Simulation summary

chalcopyrite TlAgSe2 (space group I-42d)
functional: HISS
computed smallest direct gap: 0.485 eV
hole mass (harmonic mean over directions): 0.147 m_e

Pb4MgS5 (space group R-3m)
functional: DFT (PBEsol)
computed smallest direct gap: 0.413 eV

NaICl2 (space group R-3m)
functional: HSE03
computed smallest direct gap: 3.417 eV
hole mass (harmonic mean over directions): 2.023 m_e

1T-SnSe2 (space group P-3m1), at 4 GPa
functional: LDA (VWN)
remark: doubtful: the gap is so narrow that the bands may be crossed or inverted
computed smallest direct gap: 0.745 eV
measured: SnSe2 (P-3m1) at ambient pressure: smallest direct gap = 1.62 eV (optical measurement)

CaF2 (space group Fm-3m), started as fluorite
functional: MS-PBEl
computed smallest direct gap: 8.039 eV
measured: smallest direct gap = 12.1 eV (far-UV reflectance)

Y2Si2Se7 (space group C2/m)
functional: r2SCAN+rVV10
computed smallest direct gap: 1.388 eV

ordered MgS0.8Te0.2 (space group I-4m2)
functional: HSE06 hybrid DFT
computed smallest direct gap: 2.839 eV
hole mass (harmonic mean over directions): 0.597 m_e

AlB3P4 (space group Cm)
functional: M06-SX
computed smallest direct gap: 1.550 eV

MgO2 (space group Pa-3), -1% biaxial strain in the (001) plane
functional: PBEsol+D3(BJ)
computed smallest direct gap: 4.175 eV
measured: MgO2 (Pa-3): optical gap = 4.41 eV (nanostructure, UV-Vis absorption)

ZnBa2O3 (space group Pnma), on the lattice of Sr2ZnO3
functional: r2SCAN50
computed smallest direct gap: 7.534 eV

LaCuO2 (space group P63/mmc)
functional: HISS
computed smallest direct gap: 4.484 eV
shear modulus (Hill average): 30.74 GPa
Young's modulus (Hill average): 84.48 GPa
elastic constant C11: 172.4 GPa
elastic constant C12: 70.95 GPa
elastic constant C13: 77.15 GPa

YScAl2N4 (space group C2/m), -1.2% biaxial strain in the (010) plane
functional: HSE06 hybrid DFT
computed smallest direct gap: 2.812 eV

BiCd3I3 (space group Pm)
functional: HSE06 hybrid DFT
computed smallest direct gap: 0.741 eV
hole mass (harmonic mean over directions): 0.151 m_e

Pb3Ge2S3Se2 (space group R3m), on the lattice of Pb3Sn2S3Se2
functional: HSE06 hybrid DFT
remark: doubtful: the cells may differ in a second way, such as a distortion that only some of them made, so their differences needn't come from the stated change
computed smallest direct gap: 1.119 eV

KIF2 (space group P6_3/mmc), +3% biaxial strain in the (10-10) plane
functional: GLLB-SC
computed smallest direct gap: 3.501 eV

InBa2PO6 (space group Fm-3m), on the lattice of Ba2InSbO6
functional: HISS+SOC
computed smallest direct gap: 1.730 eV